Task: estimate the SevenNet-0 (machine-learned potential) result for Pb₂TiSnO₆ (Pmm2, No. 25).
Answer: V/N 14 Å3/atom

Q: What does PET-OMat-S (machine-learned potential) give for Pb₂CaI₆ (P3m1, No. 156) (remark: doubtful: it includes the strain energy of another functional's geometry)?
A: The formation enthalpy is -1.1 eV per atom.

Task: estimate the HSE06@PBE result for a two-dimensional (2D) nanosheet of Pb₂SSe (-2% in-plane uniaxial strain perpendicular to the shortest lattice vector) (remark: doubtful).
Answer: EA 3.0 eV

Task: estimate the LDA+SOC result for ZrNbCN (P4/mmm, No. 123).
Answer: DOS within ~0.2 eV of EF 0.358 states/eV per atom and ⟨vF⟩ 7.879 10⁵ m/s

Task: estimate the SCAN result for Pt₄GeSi₃ (R3m, No. 160) (remark: doubtful: it includes the strain energy of another functional's geometry).
Answer: formation enthalpy -0.6 eV per atom

Q: What does r2SCAN+rVV10 give for Ge2BiSbTe5 (Cm)?
A: The calculated band gap is 0.2 eV.

Q: What does HSE06 give for Pb2ZrTiO6 (P4/mmm)?
A: The calculated band gap is 3.3 eV.

Q: What does PBEsol give for BCT-zinc oxide?
A: The elastic stiffness c33 is 231.4 GPa, the elastic stiffness c44 is 31.14 GPa, the νH is 0.387, the longitudinal wave velocity of the polycrystalline aggregate is 5.681 km s⁻¹, the polycrystalline transverse sound velocity is 2.439 km s⁻¹ and the Debye temperature ΘD from the average sound velocity is 354.5 K.
Experiment gives ZnO (P63mc) a longitudinal speed of sound of 6.33 km/s, a transverse speed of sound of 3 km/s and a Debye temperature of 414 K (calorimetric, T→0 limit from published cryogenic heat capacities). Experiment gives ZnO (zincite, P63mc) a Poisson's ratio of 0.357 (polycrystal, 298 K, 99% dense, ultrasonic interferometry).

Task: estimate the HSE06@PBE result for CaZn₂O₃ (R3, No. 146) (pressurized to 5 GPa).
Answer: calculated minimum direct energy gap 3.338 eV

Q: What does PET-OMat-S (machine-learned potential) give for HfNbAl₆ (C2/m, No. 12)?
A: The formation enthalpy is -0.4 eV per atom.

Task: estimate the PET-MAD-S 1.6 (machine-learned potential) result for HfTaMoC₃ (P3̄m1, No. 164) ([112̄0] axis strained uniaxially by -0.75%).
Answer: strain energy per atom 0.622 meV atom⁻¹ and uniaxial stress (tension positive) -2.378 GPa

Task: estimate the PBE result for CsKBr₂ (P3̄m1, No. 164) (biaxial ε∥ = +1.5%, (0001) plane).
Answer: static dielectric constant 7

Task: estimate the PBEsol result for Pb₄ZrO₆ (R3̄c, No. 167).
Answer: mass density 9.451 g/cc, mean NN distance 2.262 Å, unit-cell edge length a 10.09 Å, unit-cell edge length c 12.15 Å and Pb-site bond distance averaged over the first neighbor shell 2.720 Å

Q: What does PBEsol give for WCu (P4/nmm, No. 129) (biaxial ε∥ = +1.6%, (100) plane)?
A: The unit-cell edge length c is 5.583 Å, the mass density is 14.61 g/cc, the mean NN distance is 2.575 Å, the min. W–1NN distance is 2.627 Å, the maximum distance from W to its first-shell neighbors is 3.228 Å and the lattice strain perpendicular to the (100) planes is -1.793 %.

Q: What does vdW-DF2 give for a two-dimensional (2D) nanosheet of tungsten diselenide?
A: The E_vac − E_VBM is 5.5 eV.

Q: What does PBE give for SbGaN₂ (P3m1, No. 156)?
A: The formation enthalpy is 0.3 eV per atom.

Task: estimate the MACE-MPA-0 (machine-learned potential) result for niccolite (nickel arsenide) (biaxial ε∥ = -2%, (0001) plane).
Answer: V/N 14 Å3/atom
Experimentally, unstrained NiAs (P63/mmc) has a volume of 14.07 Å³/atom (diffraction).

Task: estimate the LAK result for tin carbide (P6₃mc, No. 186).
Answer: calculated minimum direct energy gap 1.451 eV

Task: estimate the r²SCAN result for HfWO₅ (Pmn2₁, No. 31) (pressurized to 4 GPa).
Answer: unit-cell edge length a 3.810 Å, lattice constant b 3.893 Å, unit-cell edge length c 13.12 Å, mass density 7.550 g/cc, mean NN distance 1.882 Å and min. W–1NN distance 1.768 Å

Q: What does revPBE give for Co2AgCu3 (Pm)?
A: The DOS within ~0.2 eV of EF is 0.752 states/eV per atom, the spin polarisation of the electronic states near the Fermi level is -59.72 % and the largest atomic spin magnetic moment is 1.635 Bohr magnetons.

Q: What does PBE+D3(BJ) give for Sn₂S₂SeTe (P3m1, No. 156) (P3m1 configuration, 20% heteroatomic pairs)?
A: The mass density is 5.588 g/cc, the mean NN distance is 2.698 Å, the unit-cell edge length a is 3.797 Å and the unit-cell edge length c is 24.19 Å.

Task: estimate the PBEsol result for Ni₂InSb (Pmn2₁, No. 31) (+3.6% [001]/[010] shear strain).
Answer: strain energy per atom 3.708 meV atom⁻¹ and shear stress 1.992 GPa

Q: What does PET-OMAD-S (machine-learned potential) give for Hf3Ti2Si3 (P63/mcm)?
A: The V/N is 17 Å3/atom.

Task: estimate the r²SCAN result for ThOs₂Ge₂ (I4/mmm, No. 139).
Answer: elastic stiffness c33 277.6 GPa, elastic stiffness c44 82.75 GPa, νH 0.297, longitudinal wave velocity of the polycrystalline aggregate 4.598 km s⁻¹, polycrystalline transverse sound velocity 2.471 km s⁻¹ and Debye temperature ΘD from the average sound velocity 311.2 K